trigonal HfZnN<sub>2</sub> [P3m1, #156]
functional: HSE
theoretical lowest direct bandgap: 3.73 eV
theoretical band gap including spin-orbit coupling: 3.30 eV

cubic spinel In<sub>2</sub>ZnO<sub>4</sub>
functional: HSE
theoretical lowest direct bandgap: 2.99 eV
theoretical band gap including spin-orbit coupling: 2.97 eV
D<sub>calc</sub>: 6.71 g/cm³
energy above the lowest-energy combination of other phases: 29 meV/atom

hexagonal Ge<sub>3</sub>Sb<sub>2</sub>O<sub>9</sub> [P6<sub>3</sub>/m, #176]
functional: HSE
theoretical lowest direct bandgap: 4.93 eV
theoretical band gap including spin-orbit coupling: 4.64 eV
D<sub>calc</sub>: 4.55 g/cm³
energy above the lowest-energy combination of other phases: 0 meV/atom

SnSb2Te3 [P3m1]
functional: HSE
theoretical lowest direct bandgap: 0.08 eV
theoretical band gap including spin-orbit coupling: 0.08 eV

tetragonal ordered Mg<sub>0.2</sub>Zn<sub>0.8</sub>S [I-4, #82]
functional: HSE
theoretical lowest direct bandgap: 3.65 eV

SrGe2 [Pnma]
functional: HSE
theoretical lowest direct bandgap: 1.04 eV
theoretical band gap including spin-orbit coupling: 0.80 eV

scheelite-type CeGeO<sub>4</sub>
functional: HSE
theoretical lowest direct bandgap: 3.43 eV
D<sub>calc</sub>: 6.45 g/cm³
energy above the lowest-energy combination of other phases: 19 meV/atom

orthorhombic Pt<sub>3</sub>ZnO<sub>6</sub> [Cmmm, #65]
functional: HSE
theoretical lowest direct bandgap: 1.27 eV
theoretical band gap including spin-orbit coupling: 1.11 eV

Mg2Cd2Te3Se [P-4m2]
functional: HSE
theoretical lowest direct bandgap: 2.09 eV
theoretical band gap including spin-orbit coupling: 1.81 eV

monoclinic Bi<sub>7</sub>O<sub>5</sub>F<sub>11</sub> [C2, #5]
functional: HSE
theoretical lowest direct bandgap: 5.31 eV
measured: band gap 4.05 eV (UV-vis diffuse reflectance)

diamond-cubic Ge [Fd-3m]
functional: HSE
theoretical lowest direct bandgap: 0.87 eV
theoretical band gap including spin-orbit coupling: 0.70 eV

chalcopyrite MgSnAs2 [I-42d]
functional: HSE
theoretical lowest direct bandgap: 1.25 eV
theoretical band gap including spin-orbit coupling: 1.16 eV

InGa3O6 [Cm]
functional: HSE
theoretical lowest direct bandgap: 3.62 eV
theoretical band gap including spin-orbit coupling: 3.36 eV
D<sub>calc</sub>: 5.93 g/cm³
energy above the lowest-energy combination of other phases: 94 meV/atom
measured: In0.5Ga1.5O3 (alloy, monoclinic beta-Ga2O3 type (dominant), C2/m): band gap 4.55 eV (film)

defect chalcopyrite Al<sub>2</sub>HgTe<sub>4</sub>
functional: HSE
theoretical lowest direct bandgap: 1.96 eV
theoretical band gap including spin-orbit coupling: 1.66 eV

CsBiCdTe3 [Cmcm]
functional: HSE
theoretical lowest direct bandgap: 1.50 eV
theoretical band gap including spin-orbit coupling: 0.71 eV

cubic ordered Mg<sub>0.25</sub>Zn<sub>0.75</sub>Te [P-43m, #215]
functional: HSE
theoretical lowest direct bandgap: 2.31 eV
theoretical band gap including spin-orbit coupling: 2.00 eV
measured: Mg0.25Zn0.75Te (alloy, F-43m): band gap 2.4 eV (UV-vis-NIR transmittance)